{"formula": "Sr2Cu(HSeO3)2(SeO3)2", "sg": "P-1", "xc": "HSE06", "calculated band gap [eV]": 4.19}
{"formula": "trigonal Hg₃Bi₄Sb₂", "sg": "P3̄m1", "xc": "HSE06 with spin-orbit coupling", "calculated band gap [eV]": 0.00}
{"formula": "antiperovskite La₃AlN", "xc": "r2SCAN", "calculated band gap [eV]": 0.00}
{"formula": "tetragonal CoPt₄", "sg": "I4/mmm", "xc": "r2SCAN", "calculated band gap [eV]": 0.00}
{"formula": "orthorhombic VAl", "sg": "Cmmm", "xc": "PBEsol", "calculated band gap [eV]": 0.00}
{"formula": "SrLa2Y2O7", "sg": "Cmcm", "xc": "HSE06", "calculated band gap [eV]": 5.32}
{"formula": "vacancy-ordered double perovskite Cs2TeCl6", "sg": "Fm-3m", "xc": "HSE06", "calculated band gap [eV]": 3.29, "expt.": "optical gap 3.15 eV (powder, 300 K, UV-vis absorption)"}
{"formula": "orthorhombic MgAl₂GeN₄", "sg": "Pmn2₁", "xc": "DD-RSH-CAM with spin-orbit coupling", "calculated band gap [eV]": 5.63}
{"formula": "tetragonal ZrFe₄Al₈", "sg": "I4/mmm", "xc": "r2SCAN", "calculated band gap [eV]": 0.00}
{"formula": "CdAl4As4Se", "sg": "R3m", "xc": "HSE06", "calculated band gap [eV]": 2.22}
{"formula": "CoF3", "sg": "R-3c", "xc": "HSE06", "calculated band gap [eV]": 4.09}
{"formula": "monoclinic KTlSe₃", "sg": "P2₁/c", "xc": "HSE06", "calculated band gap [eV]": 1.51}
{"formula": "Föppl-structure lithium peroxide", "case": "start: r²SCAN", "xc": "GW (G0W0@r2SCAN)", "calculated band gap [eV]": 6.15, "expt.": "optical gap 3.0 eV (powder, 295 K, UV/Vis diffuse reflectance)"}
{"formula": "monoclinic Hg₂Cd₂ZnTe₅", "sg": "C2", "case": "start: r²SCAN", "xc": "GW (G0W0@r2SCAN)", "calculated band gap [eV]": 1.08}
{"formula": "orthorhombic TiCoPt", "sg": "Cmcm", "xc": "r2SCAN", "calculated band gap [eV]": 0.00}
{"formula": "KNa3WO5", "sg": "C2/m", "xc": "r2SCAN", "calculated band gap [eV]": 4.25}